Computed values

Q: What does r2SCAN give for monoclinic Ru₂Nb₂C₃ (space group #12)?
A: The shortest center-to-vertex distance in the C coordination polyhedron is 2.047 Å and the longest C–neighbour distance in the first coordination sphere is 2.252 Å.

Task: estimate the HISS result for Na3P (space group Pm-3m).
Answer: calculated band-gap energy 1.08 eV

Task: estimate the PET-OMAD-S+D3(BJ) (machine-learned potential) result for trigonal BiSb₅Te₉ (space group #156).
Answer: polycrystalline shear modulus in the Voigt-Reuss-Hill approximation 20.49 GPa, modulus of elasticity (Hill average) 53.67 GPa, second-order elastic constant C11 74.36 GPa, second-order elastic constant C12 26.08 GPa, second-order elastic constant C13 40.14 GPa and second-order elastic constant C33 61.32 GPa

Q: What does N12 give for cubic BeTiIrAl (space group #216)?
A: The formation enthalpy is -0.68 eV atom⁻¹.

Q: What does PBEsol+U give for tetragonal NpBr₄ (space group #141) (+2.25% biaxial strain in the (100) plane)?
A: The largest on-site spin moment is 3.270 μB.

Task: estimate the PBEsol result for orthorhombic Cd₃Mg₂S₄Se (space group #44).
Answer: electron effective mass 0.29 mₑ

Q: What does vdW-DF2 give for A15 W?
A: The calculated band-gap energy is 0.00 eV.
In experiments on it, the band gap is 0 eV (β, a metal, no gap).

Task: estimate the PBEsol result for KMnCl3 (space group Pm-3m) (-3% biaxial strain in the (111) plane, other dimensions held).
Answer: largest on-site spin moment 4.093 μB and direction-averaged in-plane stress σ_ip (positive for tension) -3.068 GPa
As measured, unstrained KMnCl3 (α, Pnma) has an ordered moment of 4.6 μB (for Mn).

Q: What does r2SCAN give for Pb2ZnSnTe4 (space group P4/mmm)?
A: The calculated band-gap energy is 0.00 eV.

Q: What does LAK give for Pt (space group Fm-3m) (-2.4% uniaxial strain along [001])?
A: The average volume per atom is 16.0 Å3/atom.
Experimentally, unstrained Pt (Fm-3m) has a volume of 15.08 Å³/atom (diffraction).

Task: estimate the PBEsol+D3(BJ) result for Mg4ZnCdO6 (space group C2) (+1% uniaxial strain along [010]).
Answer: calculated band-gap energy 2.00 eV

Task: estimate the PBEsol result for orthorhombic Hf₂CoAl₃ (space group #65).
Answer: D(E) averaged from about 0.2 eV below to about 0.2 eV above E_F 0.743 states/eV per atom

Q: What does BEEF-vdW give for rhombohedral Nb₂CSe₂ (space group #166)?
A: The D(E) averaged from about 0.2 eV below to about 0.2 eV above E_F is 0.226 states/eV per atom.

Q: What does PBEsol give for Ir8Ni (space group I4/mmm) (+2% biaxial strain in the (110) plane, other dimensions held)?
A: The R(589 nm) is 76.52 %, the n(589 nm) is 2.688, the extinction coefficient at 589 nm is 5.675, the n(193 nm) is 0.943 and the extinction coefficient at 193 nm is 1.841.

Task: estimate the PBEsol result for tetragonal MnAu₄Mg₃ (space group #139).
Answer: average volume per atom 16.8 Å3/atom

Q: What does MACE-MPA-0 (machine-learned potential) give for argyrodite Li₆PO₅Br?
A: The aggregate compressional wave velocity V_P is 6.486 km s⁻¹, the polycrystalline transverse sound velocity is 3.598 km s⁻¹ and the θ_D from the mean sound velocity is 529.3 K.

Q: What does MACE-MPA-0 (machine-learned potential) give for tetragonal Ba₂AgAu₄Sb₃ (space group #115)?
A: The average volume per atom is 26.8 Å3/atom.

Task: estimate the HSE06 result for cubic Zn₆SnSiNF (space group #216).
Answer: formation enthalpy 0.17 eV atom⁻¹

Task: estimate the PBEsol+D3(BJ) result for triclinic Al₄Se₄BrClI₂ (space group #1) (on the lattice of Al4Te4BrClI2) (remark: doubtful).
Answer: direction-averaged hole mass m_h (harmonic mean) 1.088 mₑ

Task: estimate the LDA result for tetragonal Hf₉Pd₁₁ (space group #87) (at 4 GPa).
Answer: D(E) averaged from about 0.4 eV below to about 0.4 eV above E_F 0.741 states/eV per atom

Q: What does r2SCAN give for orthorhombic Pt₆InGe (space group #69)?
A: The D(E) averaged from about 0.2 eV below to about 0.2 eV above E_F is 0.564 states/eV per atom.

Task: estimate the PBEsol result for tetragonal LiReO₄ (space group #110) (remark: doubtful).
Answer: direction-averaged hole mass m_h (harmonic mean) 6.824 mₑ

Task: estimate the r²SCAN+D3(BJ) result for C16H4I4As4 (space group P-1) (at 1.5 GPa).
Answer: volumetric mass density 3.716 g/cm3, average nearest-neighbor distance 1.474 Å and average distance from the As site to its 2 nearest neighbors 1.896 Å

Q: What does LDA give for trigonal In₂Al₄As₃P₃ (space group #156) (+1.5% biaxial strain in the (0001) plane) (remark: doubtful: the result may owe much to the strain of another method's geometry)?
A: The calculated band-gap energy is 0.84 eV.

Q: What does r2SCAN give for monoclinic In₃GaAl₂N₆ (space group #6) (Pm order with 38% unlike pairs)?
A: The cell length a is 5.795 Å, the cell parameter along the b axis is 3.308 Å, the c-axis lattice parameter is 8.117 Å, the volumetric mass density is 5.892 g/cm3 and the average nearest-neighbor distance is 1.964 Å.

Task: estimate the SCAN+rVV10 result for monoclinic YAgSe₂ (space group #12) (+3% biaxial strain in the (100) plane, other dimensions held).
Answer: electron effective mass 0.23 mₑ

Task: estimate the CHGNet 0.3.0 (machine-learned potential) result for cubic PdPt₃In₄ (space group #229) (+1.5% uniaxial strain along [110]).
Answer: average volume per atom 18.1 Å3/atom

Task: estimate the r2SCAN result for AlB2-type TaB₂ (+3.6% uniaxial strain along [11-20]) (remark: without LO-TO splitting).
Answer: maximum zone-center phonon frequency (no LO-TO splitting) 795 cm⁻¹

Q: What does HSE06 give for orthorhombic In₄AlP₄Sb (space group #44) (+3% biaxial strain in the (001) plane, other dimensions held)?
A: The calculated band-gap energy is 0.73 eV.

Q: What does r2SCAN give for triclinic Cu₃As₂O₈ (space group #2) (-1.5% uniaxial strain along [100]) (remark: not the ground state)?
A: The net magnetic moment μ is 0.23 μB per atom.

Q: What does MACE-MPA-0 (machine-learned potential) give for rhombohedral SrFeSb₂O₆ (space group #146)?
A: The softest optical mode frequency at q = 0 (negative if unstable) is 72.70 cm⁻¹.

Task: estimate the PBEsol result for tetragonal Hg₂GePbP₄ (space group #82).
Answer: average volume per atom 24.4 Å3/atom